ScPb2PS6 [Fm-3m, #225], pressure: 4 GPa / optB86b-vdW / DOS within ~0.2 eV of E_F 0.424 states/eV per atom
VTa2NbN4 [P3m1], at 6 GPa / DFT (PBE) / DOS within ~0.2 eV of E_F 0.344 states/eV per atom
alpha-Ti, pressure: 16 GPa / DFT (PBE) / DOS within ~0.2 eV of E_F 0.983 states/eV per atom / Fermi velocity averaged over the Fermi surface 2.913 10⁵ m/s / intraband plasma frequency ω_p (isotropic average) 4.365 eV / ω_p (basal plane) 4.276 eV / Drude plasma energy ħω_p along the c axis 4.539 eV / bulk resistivity × MFP, directional mean 10.38 10⁻¹⁶ Ω m²; vs experiment: Ti (P63/mmc) at ambient pressure: plasma energy 2.52 eV (Drude fit by eye to infrared optical constants)
Cu2ZrP2 [P-3m1, #164] / DFT (PBE) / DOS within ~0.2 eV of E_F 0.142 states/eV per atom
L12 Ni3Mn [Pm-3m, #221] / WC / DOS within ~0.2 eV of E_F 1.049 states/eV per atom / spin polarisation in the vicinity of the Fermi level 8.50 % / largest local spin magnetic moment μ_spin 3.004 μ_B; vs experiment: ordered moment 3.18 μB (powder, for Mn, ordered, W = 0.905, neutron diffraction)
PbGa [I-4m2] / DFT (PBE) / DOS within ~0.2 eV of E_F 0.589 states/eV per atom / Fermi velocity averaged over the Fermi surface 10.22 10⁵ m/s
PtFe [Pm-3m, #221] / PBE+SOC (remark: not the ground state) / DOS within ~0.2 eV of E_F 1.386 states/eV per atom / Fermi velocity averaged over the Fermi surface 2.583 10⁵ m/s / largest local spin magnetic moment μ_spin 3.009 μ_B; vs experiment: PtFe (P4/mmm): ordered moment 2.8 μB (for Fe)
Au2PbP2 [Cmcm, #63] / DFT (PBE) / DOS within ~0.2 eV of E_F 0.338 states/eV per atom
2H-NbSe2 [P63/mmc, #194], +1% biaxial strain parallel to (0001), zero out-of-plane strain / PBE+D3(BJ) / DOS within ~0.2 eV of E_F 0.893 states/eV per atom / E(ε) − E(0) 2.240 meV atom⁻¹ / average in-plane stress (σ_xx + σ_yy)/2 (tensile > 0) 1.956 GPa
TiSnS2Se2 [C2/m], +3% uniaxial strain along [010], other dimensions held / DFT (LDA) / DOS within ~0.2 eV of E_F 0.295 states/eV per atom
MoCoSi4 [R-3m, #166] / vdW-DF-cx / DOS within ~0.2 eV of E_F 0.415 states/eV per atom
HfPtCl6 [P312, #149], pressure: 3 GPa / DFT (r2SCAN) / DOS within ~0.2 eV of E_F 0.821 states/eV per atom
TiMoN2 [P-6m2, #187], +1.6% biaxial strain parallel to (0001), zero out-of-plane strain / DFT (LDA) / DOS within ~0.2 eV of E_F 0.383 states/eV per atom / Fermi velocity averaged over the Fermi surface 2.052 10⁵ m/s / E(ε) − E(0) 12.81 meV atom⁻¹ / average in-plane stress (σ_xx + σ_yy)/2 (tensile > 0) 12.86 GPa
MoPtS4 [P-6m2], +1.6% uniaxial strain along [11-20], other dimensions held / GFN1-xTB (tight binding) (remark: doubtful: this method may have relaxed the cell to another structure than the given one) / DOS within ~0.2 eV of E_F 0.778 states/eV per atom / E(ε) − E(0) -26.82 meV atom⁻¹ / axial stress under uniaxial loading (tensile positive) 2.418 GPa
PtGe2 [Pnnm, #58] / DFT (PBEsol) / DOS within ~0.2 eV of E_F 0.365 states/eV per atom / G_Hill 57.39 GPa / E_Hill 150.5 GPa / isotropic Poisson ratio (VRH) 0.311 / polycrystalline P-wave velocity 4.402 km/s / polycrystalline transverse sound velocity 2.306 km/s
Mo2Rh2Cu [I4mm, #107] / RPBE / DOS within ~0.2 eV of E_F 0.821 states/eV per atom